DFT results

With GGA-PBEsol, we obtain for ordered Sc₀.₇₅Al₀.₂₅N [I4/mmm] (under biaxial strain of +1% in the (001) plane) a strain perpendicular to the (001) plane of -0.569 %.
With GGA-PBEsol, we obtain for A15 Mo₃Al a lattice parameter a of 4.920 Å, a mass per unit volume of 8.777 g/cm3 and an avg. NN distance rNN of 2.533 Å. Experiment gives it a = 4.95 Å (A15) and a density of 8.619 g/cm³ (X-ray).
Calculations on D022 tantalum trialuminide (at 6 GPa) with GGA-PBEsol (remark: doubtful) yield a phonon contribution to the basal-plane electrical resistivity at 300 K of 20.54 μΩ·cm, a phonon-limited electrical resistivity ρc at 300 K of 19.51 μΩ·cm, an electron-phonon coupling constant λ of 0.101 and an electron mean free path (EMFP) at 300 K of 35.63 nm. Experiment gives TaAl3 (I4/mmm) at ambient pressure a resistivity of 141.9 μΩ cm.
With LDA, we obtain for L12 scandium trialuminide a density of states within about 0.2 eV of the Fermi energy of 0.300 states/eV per atom and a mean Fermi velocity ⟨vF⟩ of 7.813 10⁵ m/s.
Calculations on rock-salt lead selenide [Fm3̄m] ([001] axis strained uniaxially by +1.2%) with GGA-PBEsol yield a mass per unit volume of 8.275 g/cm3, an avg. NN distance rNN of 3.049 Å, a shortest Pb–neighbor distance in the first coordination shell of 3.049 Å, a first-shell Pb bond distance (max.) of 3.088 Å and a mean lateral strain ε_lat of -0.091 %. In experiments on unstrained PbSe (Fm-3m), the density is 8.15 g/cm³ (300 K).
Calculations on PdTe2 [P-3m1] with GGA-PBEsol yield a resistivity–mean free path product in the basal plane of 11.89 10⁻¹⁶ Ω m² and a product of resistivity and electron mean free path along the c direction of 13.42 10⁻¹⁶ Ω m².
Calculations on B2 ZnCu with GGA-PBEsol yield a bulk modulus of 137 GPa. When it is measured, the bulk modulus is 116.2 GPa (298 K, adiabatic).
With EAM (force field), we obtain for fluorite-type purple plague (at 10 GPa) an atomic volume of 18 Å³ per atom. In the lab, AuAl2 (Fm-3m) at ambient pressure shows a volume of 18.00 Å³/atom (diffraction).
Calculations on titanium dioxide (TiO₂) [Pnma] with MACE-MPA-0+D3(BJ) (machine-learned potential) yield a relative energy (anatase structure taken as zero) of 71.12 meV/atom.
Calculations on TaNb₃Ru₄Sb₄ [P4̄3m] with GGA-PBEsol yield a polycrystalline longitudinal elastic wave velocity vl of 5.400 km s⁻¹, a shear sound speed (polycrystalline) of 2.723 km s⁻¹ and a Debye temperature from elastic constants of 339.9 K.
With GGA-PBEsol, we obtain for AuAg2In [P-3m1] a bulk modulus of 103 GPa.
With GGA-PBEsol, we obtain for B₂AlP₂As [P3m1] (remark: without LO-TO splitting) a highest phonon wavenumber at q = 0 (without LO–TO splitting) of 720 cm⁻¹.
Calculations on CsCl-type rhodium aluminide ([111] axis strained uniaxially by -1%) with WC yield an atomic volume of 13 Å³ per atom.
With GGA-PBEsol, we obtain for L12 Ni₃Ge [Pm3̄m] a bulk modulus of 217 GPa.
Calculations on AgCuAl [F4̄3m] with PET-OMAD-S (machine-learned potential) (remark: without LO-TO splitting) yield a highest phonon wavenumber at q = 0 (without LO–TO splitting) of 243 cm⁻¹.
Calculations on alpha-ThSi2-type calcium disilicide with r²SCAN yield an atomic volume of 20 Å³ per atom. In the lab, CaSi2 (P-3m1) shows a volume of 22.25 Å³/atom (diffraction).